First-principles data

DFT-r2SCAN run on cubic Ti2ReIn intermetallic [Fm-3m, No. 225], (100) surface plane finished: work function = 3.38 eV
DD-r2SCANH with spin-orbit coupling run on ZnWO4 [P2/c] finished: calculated band gap = 4.99 eV
DFT-r2SCAN run on rhombohedral ZnSn(BO3)2 [R-3, No. 148] finished: formation energy = -2.19 eV per atom
DFT-r2SCAN run on tetragonal Pt3Ga intermetallic [P4/mbm, No. 127] finished: formation energy = -0.48 eV per atom; vs experiment: Pt3Ga (Pm-3m): formation enthalpy -165 kJ/mol (powder, direct synthesis calorimetry at 1373 K)
DFT-r2SCAN run on cubic TaW intermetallic [Fd-3m, No. 227], interstitial Fe atom (remark: sensitive to the k-mesh) finished: binding energy of one added Fe atom = -5.40 eV
DFT-r2SCAN run on cubic HfNb2Mo intermetallic [Fm-3m, No. 225] finished: formation energy = 0.06 eV per atom
r2SCAN+rVV10 run on monoclinic Rb2Ga2Se3 (rubidium gallium selenide) [C2/m, No. 12], face: (0 0 1) finished: surface energy of the lowest termination of (001) = 0.45 J/m²
DFT-r2SCAN run on orthorhombic NaNb2O4 (sodium niobium oxide) [Pbcm, No. 57], neutral O monovacancy finished: change of the net moment by a vacancy = -4.45 μB